Within rev-vdW-DF2, Cs2Ta3I6Cl3 (R-3) is found to have an enthalpy of formation of -1.1 eV atom⁻¹.
YPt2Al (#194) was studied in r²SCAN, where its enthalpy of formation equals -1.2 eV atom⁻¹.
Within r²SCAN, YRh2Ge2 (#139) is found to have an enthalpy of formation of -1.0 eV atom⁻¹.
BaMg2As2 (I4/mmm) was studied in HSEsol, where its enthalpy of formation equals -1.1 eV atom⁻¹.
Within r²SCAN, KMn3O6 (P21/m) is found to have an enthalpy of formation of -2.1 eV atom⁻¹.
phoenicochroite (lead chromate oxide) was studied in PBE, where its enthalpy of formation equals -1.6 eV atom⁻¹. As measured, Pb2CrO5 (C2/m) has a formation enthalpy of -1172 kJ/mol (298.15 K, acid solution calorimetry).
LaCrOS2 (#62) was studied in r²SCAN, where its enthalpy of formation equals -2.3 eV atom⁻¹.
TmAgTe2 (#164) was studied in HSEsol, where its enthalpy of formation equals -1.1 eV atom⁻¹.
Sc5Mg3Ru2Cd2 (#216) (spin polarization neglected) was studied in r²SCAN, where its enthalpy of formation equals -0.3 eV atom⁻¹.
FeInI4Br (P1) was studied in r²SCAN+U, where its enthalpy of formation equals -0.6 eV atom⁻¹.
Within r²SCAN, CsAu2As (Pnma) is found to have an enthalpy of formation of -0.4 eV atom⁻¹.
Ba2YAg5S6 (#12) was studied in HSE06, where its enthalpy of formation equals -1.2 eV atom⁻¹.